r2SCAN run on SnWO5 (Amm2) (remark: doubtful: the gap is so narrow that the bands may be inverted) finished: hole conductivity effective mass (directional harmonic mean) = 2.171 m₀
BLYP run on zinc-blende ZnS, -1.5% biaxial strain in the (001) plane finished: wavenumber of the lowest-lying optical phonon at the Brillouin zone centre (negative if imaginary) = 245.7 1/cm
PBE run on trigonal EuSnNSb (No. 156) finished: volume per atom = 24.7 Å³ per atom
PBEsol run on rhombohedral Nd2Li3Ag (No. 166), +3% uniaxial strain along [0001] finished: strain averaged over the two transverse directions = -0.775 %
PBE+D3(BJ) run on tetradymite-type Sb2SeTe2 (No. 166) finished: volume per atom = 29.7 Å³ per atom [experiment: volume = 30.32 Å³/atom (302 K, diffraction)]
LDA run on trigonal ordered Na0.75Li0.25S (No. 164), -2.4% biaxial strain in the (0001) plane finished: calculated E_gap = 1.03 eV
PBEsol run on monoclinic ordered Mg0.5Zn0.5S0.25Te0.75 (No. 6), -0.8% biaxial strain in the (001) plane finished: volume per atom = 27.6 Å³ per atom
PBE run on hexagonal ScMg2Se3F (No. 187), -1.5% biaxial strain in the (0001) plane finished: calculated E_gap = 1.41 eV